Computed values

| formula | symmetry | system | method | remark | result | experiment |
|---|---|---|---|---|---|---|
| CS₂ | P4₂/mnm, No. 136 | 3 GPa | HSE06 hybrid DFT | - | calculated minimum direct band gap 3.210 eV | - |
| LuFeC2 | P4/nmm | - | r2SCAN meta-GGA | - | density of states within about 0.2 eV of the Fermi energy 0.416 states/eV per atom; spin polarisation in the vicinity of the Fermi level -24.45 %; isotropic shear modulus μ (Hill approximation) 99.45 GPa; VRH Young's modulus 244.3 GPa; C11 279.8 GPa; C12 153.7 GPa | - |
| Bi₂GaIn | Pmm2, No. 25 | - | OFR2 | - | enthalpy of formation 0.09 eV per atom | - |
| PbCo₄Mn₃ | P4/mmm, No. 123 | same cell size and shape as Mn₃Co₄Ge | SOGGA | - | density of states within about 0.2 eV of the Fermi energy 0.644 states/eV per atom; spin polarisation in the vicinity of the Fermi level 90.14 %; maximum spin magnetic moment on a single atom 2.911 μ_B | - |
| ZnMg₂CdS₄ | P3m1, No. 156 | - | r2SCAN meta-GGA | - | lowest zone-center optical phonon frequency (negative if imaginary) 40.33 cm^-1 | - |
| HgCd₅S₃TeSe₂ | Cm, No. 8 | -0.8% isotropic strain within the (001) plane | Stillinger-Weber (force field) | - | mean atomic volume 27.0 Å³/atom | - |
| AlGaIn₂N₄ | Amm2, No. 38 | -1% strain applied along the [100] axis | DFT (PBEsol) | - | photon energy at which the absorption coefficient reaches 10 μm⁻¹ 2.485 eV; reflectivity R(λ = 589 nm) 21.38 %; index of refraction at 589 nm 2.661; extinction coefficient at 589 nm 0.369; index of refraction at 193 nm 2.319; extinction coefficient at 193 nm 1.558 | - |
| Zr2WTi2C5 | R3m | +1% uniaxial strain along [0001] | r2SCAN meta-GGA | - | density of states within about 0.2 eV of the Fermi energy 0.211 states/eV per atom; strain energy E_s 1.534 meV per atom; σ (uniaxial, tension positive) 4.407 GPa | - |
| Al₂PtCo | P1, No. 1 | - | HSE06 hybrid DFT | - | calculated band gap E_g 0.00 eV | - |
| scheelite-type WPbO₄ | - | +1% strain applied along the [001] axis | v2-sregTM | - | calculated minimum direct band gap 3.611 eV | unstrained WPbO4 (I41/a): band gap 4.7 eV (thermoluminescence and photocurrent) |
| C2H7N3S2 | P-1 | - | HSE06+D3(BJ) | - | enthalpy of formation -0.03 eV per atom | - |
| VNbTi₂O₈ | Pmmm, No. 47 | - | BLYP | - | enthalpy of formation -2.85 eV per atom | - |
| Ni₂Ge | P4/nmm, No. 129 | - | MS0 | doubtful: the average over energy may be far from the value at the Fermi level itself, and can even change the other way | density of states within about 0.2 eV of the Fermi energy 0.281 states/eV per atom | - |
| Ni3AgCu4In4 | P3m1 | - | PET-OMat-S (machine-learned potential) | - | enthalpy of formation 0.04 eV per atom | - |
| VTi₂SSe₅ | P3m1, No. 156 | same cell size and shape as Hf₂VSSe₅ | sX-LDA | - | net magnetization 0.14 μB per atom | - |
| GaSb₂Se | C2/m, No. 12 | initial structure: C2/m | r2SCAN meta-GGA | - | enthalpy of formation -0.26 eV per atom | - |